DFT results

AlB5P5As [Pm, No. 6] was studied in PBEsol (remark: without LO-TO splitting), where its highest-frequency Γ mode without LO–TO splitting equals 753 cm⁻¹. Within rVV10, BN [P-6m2, No. 187] (+1.5% axial strain in the [0001] direction) is found to have a strain energy of 0.200 meV atom⁻¹ and a longitudinal stress in uniaxial tension (+) or compression (−) of 0.504 GPa. Within LDA, MnP-type WP [Pnma, No. 62] ((001) in-plane biaxial strain of +3%) is found to have an electronic DOS in a window of about ±0.2 eV centered on the Fermi energy of 0.485 states/eV per atom. Within PBEsol, AuCuAl [Ama2, No. 40] is found to have an electrical resistivity at 300 K of 7.1 μΩ-cm. AgBiO2 [P2_1/m, No. 11] was studied in mBEEF, where its theoretical minimum direct energy gap equals 2.339 eV. CoSn4 [Ccce, No. 68] was studied in PBEsol, where its a-axis length equals 6.181 Å, its cell length b equals 11.45 Å, its lattice parameter c equals 6.109 Å, its ρ equals 8.201 g/cm³ and its mean nearest-neighbor separation equals 2.654 Å. Within AM05, Mg2Zn3S3Te2 [R3m] is found to have a V/N of 24.7 Å3/atom. KLiO [I4/mmm] was studied in r²SCAN, where its lowest zone-center optical phonon frequency (negative if imaginary) equals 60.88 cm⁻¹. Within HSE06, hexagonal MnCoGe ((10-10) in-plane biaxial strain of +2.4%, no out-of-plane cell relaxation) is found to have an electronic DOS in a window of about ±0.2 eV centered on the Fermi energy of 0.386 states/eV per atom, an electron spin polarization in an energy window around E_F of -24.86 %, a maximum local spin moment of 4.042 μB, a strain energy of 11.27 meV atom⁻¹ and a ⟨σ_∥⟩ (tension positive) of 5.413 GPa. Measurements on MnCoGe (hexagonal Ni2In-type, P63/mmc) find an ordered moment of 2.4 μB (for Mn, NMR). Within HSE06, Pd4Au [C2/m, No. 12] is found to have a V/N of 15.5 Å3/atom. Within r²SCAN, Li2ZnGeTe4 [I-42m, No. 121] (remark: without LO-TO splitting) is found to have a highest-frequency Γ mode without LO–TO splitting of 342 cm⁻¹. HfW3B4 [Pmm2, No. 25] was studied in r²SCAN, where its electrical resistivity at 300 K equals 21.7 μΩ-cm. Cs2GeClBr5 [I4mm, No. 107] was studied in PBEsol, where its shear modulus (VRH average) equals 6.12 GPa, its E_VRH equals 15.48 GPa, its elastic stiffness constant C11 equals 20.01 GPa, its elastic stiffness constant C12 equals 4.58 GPa and its elastic stiffness constant C13 equals 8.03 GPa. Within AM05, BaSrCrTaO6 [F-43m, No. 216] (remark: not the ground state) is found to have a magnetic moment per atom of 0.30 μB per atom. Within WC, TaMoAuPt [Pmmm, No. 47] (in the TaMoRhPt lattice) is found to have an electronic DOS in a window of about ±0.2 eV centered on the Fermi energy of 0.987 states/eV per atom and a mean Fermi velocity ⟨v_F⟩ of 3.416 10⁵ m/s. CrO2 [Fm-3m, No. 225] (in the WO2 lattice) was studied in GAM (remark: without LO-TO splitting), where its highest-frequency Γ mode without LO–TO splitting equals 437 cm⁻¹. As measured, unstrained CrO2 (P42/mnm) has a highest zone-centre phonon of 682 cm⁻¹ (polarized Raman spectroscopy). MgAu2Ga [P4/mmm, No. 123] was studied in r²SCAN, where its elastic stiffness constant C33 equals 118.4 GPa, its elastic stiffness constant C44 equals 23.45 GPa, its isotropic Poisson ratio (VRH) equals 0.445, its isotropic aggregate V_P equals 3.144 km s⁻¹, its polycrystalline shear wave velocity equals 0.988 km s⁻¹ and its θ_D from the mean sound velocity equals 130.1 K. Within r²SCAN, Zn2SiO4-III is found to have a lowest zone-center optical phonon frequency (negative if imaginary) of 68.03 cm⁻¹. SrCaAlTaO6 [F-43m] was studied in BLYP, where its average electronic part of the relative permittivity equals 4.252, its long-wavelength index of refraction (isotropic average) equals 2.062 and its birefringence Δn (n_e − n_o) equals 0.000. Within PBEsol, B3N2P [C222, No. 21] is found to have an E_f of -0.55 eV per atom. ordered Rb0.5K0.5CaSb [P4mm, No. 99] was studied in PBEsol, where its elastic stiffness constant C33 equals 32.07 GPa, its elastic stiffness constant C44 equals 6.23 GPa, its isotropic Poisson ratio (VRH) equals 0.291, its isotropic aggregate V_P equals 3.191 km s⁻¹, its polycrystalline shear wave velocity equals 1.731 km s⁻¹ and its θ_D from the mean sound velocity equals 170.2 K. geikielite (MgTiO3) was studied in N12, where its average electronic part of the relative permittivity equals 4.686, its long-wavelength index of refraction (isotropic average) equals 2.165 and its birefringence Δn (n_e − n_o) equals -0.323. When it is measured, the refractive index is 2.19 (geikielite (hexagonal), mean index). Within HSEsol, TaNb [Cmme] (on the lattice of TaW) is found to have an electronic DOS in a window of about ±0.2 eV centered on the Fermi energy of 1.082 states/eV per atom and a mean Fermi velocity ⟨v_F⟩ of 5.420 10⁵ m/s. Within PBEsol, BaScAgS2Se [Cmcm, No. 63] is found to have a theoretical band gap of 0.96 eV. Within PBE0-1/3, ordered In0.5Ga0.5N [R3m, No. 160] (at 4 GPa) is found to have a theoretical band gap of 2.66 eV. As measured, In0.5Ga0.5N (alloy, wurtzite, P63mc) has a band gap of 1.75 eV (film, 295 K, optical absorption). Within r²SCAN+SOC, rutile MoO2 is found to have an electronic DOS in a window of about ±0.2 eV centered on the Fermi energy of 0.206 states/eV per atom, a maximum local spin moment of 1.855 μB and a maximum absolute m_orb over all atomic sites of 0.062 μB. Ba3Ti2S6 [I4/mmm, No. 139] ((001) in-plane biaxial strain of +0.5%) was studied in rev-vdW-DF2, where its magnetic moment per atom equals 0.04 μB per atom. Within PBEsol, AgAuIn2S4 [I-4, No. 82] is found to have a V/N of 23.7 Å3/atom. MnPd2 [C2/m, No. 12] was studied in r²SCAN+rVV10 (remark: not the ground state), where its electronic DOS in a window of about ±0.2 eV centered on the Fermi energy equals 0.372 states/eV per atom, its electron spin polarization in an energy window around E_F equals -24.30 % and its maximum local spin moment equals 4.235 μB. Experimentally, MnPd2 (orthorhombic, Pnma) has an ordered moment of 4 μB (powder, for Mn, sample with 32 at% Mn, neutron diffraction). Within TM, Y3Au3Ag3Al2Ga [Imm2, No. 44] is found to have an electronic DOS in a window of about ±0.4 eV centered on the Fermi energy of 0.379 states/eV per atom. zinc-blende BeS [F-43m] (-2% biaxial strain in the (110) plane) was studied in PBEsol, where its V/N equals 13.8 Å3/atom. Within WC, YAgNiGe2 [I-4m2, No. 119] is found to have a theoretical band gap of 0.00 eV.